{"compound": "Co2GeO4", "space_group": "Fd-3m", "method": "DFT (PBE)", "density ρ [g/cm^3]": 5.79, "E_compound − E_competing phases [meV per atom]": 121, "atomization energy per atom [eV per atom]": 4.82, "density of states at the Fermi level [per eV per atom]": 0.59}
{"compound": "Ag₃IrO₄", "space_group": "P1̄", "method": "r2SCAN meta-GGA", "cell volume per atom [A^3/atom]": 14}
{"compound": "Lu5Al3O12", "space_group": "Ia-3d", "method": "HSE06 hybrid DFT", "formation energy [eV per atom]": -3.5}
{"compound": "SrCa₂MgSn₂", "space_group": "I4̄2d", "method": "HSE06 hybrid DFT", "calculated band gap Eg [eV]": 1.0}
{"compound": "Tl₂InGaTe₄", "space_group": "I4̄2m", "method": "r2SCAN meta-GGA", "density ρ [g/cm^3]": 6.94, "E_compound − E_competing phases [meV per atom]": 2, "atomization energy per atom [eV per atom]": 2.78}
{"compound": "LiVF₄", "space_group": "I4₁md", "method": "r²SCAN+rVV10", "density ρ [g/cm^3]": 3.52, "E_compound − E_competing phases [meV per atom]": 11, "atomization energy per atom [eV per atom]": 4.96}
{"compound": "TbB₂H₂", "space_group": "P3̄m1", "method": "DFT (PBE)", "cell volume per atom [A^3/atom]": 8}
{"compound": "Lu₅NiPb₃", "space_group": "P6₃/mcm", "method": "r2SCAN meta-GGA", "cell volume per atom [A^3/atom]": 25}
{"compound": "Be3MnN4", "space_group": "Pmn21", "method": "DFT (PBE)", "cell volume per atom [A^3/atom]": 8}
{"compound": "Li₃Ni₃In₂", "space_group": "I4̄2d", "method": "r2SCAN meta-GGA", "largest site-resolved magnetic moment [Bohr magnetons]": 0.34, "saturation magnetization [T]": 0.06, "spin polarization ratio at the Fermi energy (absolute value) [%]": 7, "E(lowest non-FM order) − E(FM) [meV per magnetic atom]": 5}
{"compound": "ferrosoferric oxide", "space_group": "C2/m", "method": "HSE06 hybrid DFT", "cell volume per atom [A^3/atom]": 11, "experiment": "Fe3O4 (Fd-3m): volume = 10.56 Å³/atom (diffraction)"}
{"compound": "LaYIr₃Pt", "space_group": "R3̄m", "method": "r2SCAN meta-GGA", "net magnetization [μB per atom]": 0.0}